DFT-PBEsol gives Nb3Mo3AlSn [R3] a formation energy from the elements of -0.2 eV atom⁻¹.
DFT (LDA) predicts that Ni4Al [I4/m] has a N(E) within ~0.4 eV of EF of 1.255 states/eV per atom.
As measured, Ta2O5 (phase not stated) has a refractive index of 2.24 (single crystal, at 514.5 nm). HSE06+BSE gives Ta2O5 (tantala) [Pmmn] a binding energy of the first direct exciton of 0.593 eV and an index of refraction n at a wavelength of 589 nm accounting for electron-hole attraction of 2.277.
DFT (LDA) gives HfZr3O8 [I-42m] (remark: doubtful: it includes the strain energy of another functional's geometry) a ΔH_mix relative to HfO2 (P42/nmc) and ZrO2 (P42/nmc) of 0.275 meV atom⁻¹.
DFT (r2SCAN) gives Rb2PdBr4 (rubidium tetrabromopalladate) [I4/mmm] a unit cell dimension a of 7.615 Å, a lattice parameter c of 9.117 Å, a mass density of 3.750 g/cm^3 and a mean nearest-neighbour distance of 2.768 Å.
hybrid DFT (HSE06) predicts that NbRhPtCu [I-4m2] has a calculated E_gap of 0.0 eV.
r2SCAN+rVV10 predicts that SnAs2Se4 [R-3m] has a formation energy from the elements of -0.2 eV atom⁻¹.
DFT (r2SCAN) gives Ti3Ag [Pm-3n] (-3% equibiaxial strain in (001), other strain components zero) a N(E) within ~0.2 eV of EF of 1.040 states/eV per atom, a strain energy of 31.01 meV atom⁻¹ and a direction-averaged in-plane stress σip (positive for tension) of -10.72 GPa.
Measurements on V2O5 (Pmmn) find a volume of 12.80 Å³/atom (292 K, diffraction). r2SCAN+D3(BJ)-ATM gives high-pressure delta-vanadium(V) oxide a volume per atom of 10 Å³/atom.
hybrid DFT (HSE06) gives HfZr3C4 [Cmmm] a calculated E_gap of 0.0 eV.
DFT-PBEsol predicts that WP2 [Cmc21] (+4.5% shear strain between [010] and [100]) has a λe-ph of 0.208 and an electron mean free path (EMFP) at room temperature of 15.34 nm.
DFT (r2SCAN) predicts that L12 trinickel aluminide (uniaxially strained by +2% along [001]) has a volume per atom of 11 Å³/atom.
DFT-PBEsol predicts that Ta2Zr2VN5 [P-6m2] has a resistivity ρ at 300 K of 35 uOhm cm.
MACE-MPA-0 (machine-learned potential) gives CdHgS2 [I-42d] a volume per atom of 27 Å³/atom.
WC gives KNa2Hg3SbP [R3m] (remark: doubtful: it includes the strain energy of another functional's geometry) a formation energy from the elements of -0.1 eV atom⁻¹.
r2SCAN+rVV10 predicts that Pd2AgZn [Fm-3m] has a formation energy from the elements of -0.3 eV atom⁻¹.
r2SCAN+D4 predicts that CsNaPH [P3m1] (at 1 GPa) has an ε(0) of 9.
MACE-MPA-0 (machine-learned potential) gives wurtzite cadmium sulphide (under uniaxial strain of +2% in the [0001] direction, other dimensions fixed) a strain energy of 2.835 meV atom⁻¹ and a uniaxial stress (+ tensile, − compressive) of 1.715 GPa.
rSCAN predicts that CsSbF6 [Fm-3m] has a calculated E_gap of 6.7 eV.
DFT (r2SCAN) predicts that Ca2ZnCd3Ga2Al2 [C2] has a formation energy from the elements of -0.3 eV atom⁻¹.
DFT (r2SCAN) predicts that Lu2AsBi [R-3m] has a lowest zone-centre optic mode frequency (negative when imaginary) of 84.61 cm^-1.
DFT-PBEsol predicts that Tl2CdZnF6 [Fm-3m] has a Poisson's ratio (Voigt–Reuss–Hill average) of 0.366, a longitudinal wave velocity of the polycrystalline aggregate of 3.723 km s⁻¹, a polycrystalline shear wave velocity of 1.713 km s⁻¹ and a θD from elastic constants of 231.3 K.
mTASK gives Au3TaTe4 [P-43m] a calculated E_gap of 1.8 eV.
In experiments on Ca2Si (Pnma), the formation enthalpy is -168 kJ/mol, or -0.5804 eV/atom (powder, 298 K, Knudsen effusion mass spectrometry and microbalance). DFT-PBEsol predicts that Ca2Si [Fm-3m] has a formation energy from the elements of -0.5 eV atom⁻¹.